Computed values

Formula	Space group	System	Functional	Remark	Volume [Å3/atom]	experiment
BiAgF4	I4_1/amd	(001) biaxial strain, ε = +2.4%	r2SCAN+SOC	-	15.5	-
MoTiSSe3	P3m1	(0001) biaxial strain, ε = +0.8%	GFN1-xTB (tight binding)	doubtful: it relaxed to a cell whose proportions differ from the given one's by over 8%	19.5	-
InNb3	Pm-3n	(110) biaxial strain, ε = -1%	r2SCAN meta-GGA	-	18.7	unstrained InNb3 (Pm-3n): volume 18.64 Å³/atom (diffraction)
AlPt2	Fm-3m	-	rSCAN	-	16.1	-
AlGaIn2P3Sb	Cm	-	PBE0	-	24.9	-
half-Heusler CoNbGe	-	-	OFR2	-	15.0	-
PbBaTe2	R-3m	-	MS1	-	39.4	-
In5ZnRh4La2	Cmmm	-	HSE06 hybrid DFT	-	21.0	-
Sn2WMoS8	P3m1	-	rVV10	-	20.8	-
KAuSe2	P4/mbm	-1% biaxial strain in the (100) plane	HSE06 hybrid DFT	-	28.4	unstrained KAuSe2 (P4/mbm): volume 27.16 Å³/atom (diffraction)
AlCuBr4	I-4	-	GGA-PBEsol	doubtful: it relaxed to a cell whose proportions differ from the given one's by over 8%	28.7	AlCuBr4 (P-42c): volume 29.04 Å³/atom (293 K, diffraction)
rocksalt ScN	Fm-3m	(110) biaxial strain, ε = +3%	optB88-vdW	-	12.0	unstrained ScN (Fm-3m): volume 10.94 Å³/atom (diffraction)
Zn3CaS2Se2	R3m	-	r2SCAN+rVV10	-	23.3	-
Pt7Pd	Fm-3m	-	EAM (force field)	-	15.0	-
ordered Si1.5Ge0.5C3	Cm	(100) biaxial strain, ε = -1.5%	r2SCAN meta-GGA	-	9.9	-
hexagonal Na3P	-	-	DFT-LDA	-	21.9	volume 23.32 Å³/atom (165 K, diffraction)
SnZnSbP	Cc	-	PET-OMAD-S (machine-learned potential)	-	26.1	-
AgMg2Sb	Fm-3m	-	r2SCAN meta-GGA	-	21.2	-
SnCdNaCsS4	I-4	-	revPBE0+SOC	-	30.2	-
InGaAsBi	P3m1	-	AM05	-	30.5	-
HgLi2SiSe4	I-42m	-	PET-OMAD-S (machine-learned potential)	-	23.5	-
Au2SrBa3O4Cl2	Cm	-	r2SCAN meta-GGA	-	25.0	-
CuK4CsO2Se	P4/mmm	uniaxial strain ε = +0.75% along [001]	mBEEF	-	30.2	-
GaLaSe2	Pmn2_1	-	GGA-PBEsol	-	23.9	-
CuAgRhTa	F-43m	-	HSE06 hybrid DFT	-	15.1	-
Li4AgNI2	Immm	-	PET-MAD-S 1.6 (machine-learned potential)	-	21.2	-
monoclinic In2Ge2O7	-	-	GGA-PBEsol	-	13.0	volume 12.73 Å³/atom (300 K, diffraction)
ordered AlP0.8As0.2	I-4m2	uniaxial strain ε = -1.2% along [100]	GGA-PBEsol	-	20.8	-
W5MoNb4Ta2	Cm	-	HSE06 hybrid DFT	-	16.6	-
NiCuP	F-43m	-	r2SCAN meta-GGA	-	12.5	-
CV2	P-3m1	uniaxial strain ε = +1% along [0001]	GFN1-xTB (tight binding)	-	10.8	unstrained CV2 (Pbcn): volume 10.99 Å³/atom (diffraction)
Pd2Cl5F3	Cm	-2.4% biaxial strain in the (001) plane	CHGNet 0.3.0 (machine-learned potential)	-	20.8	-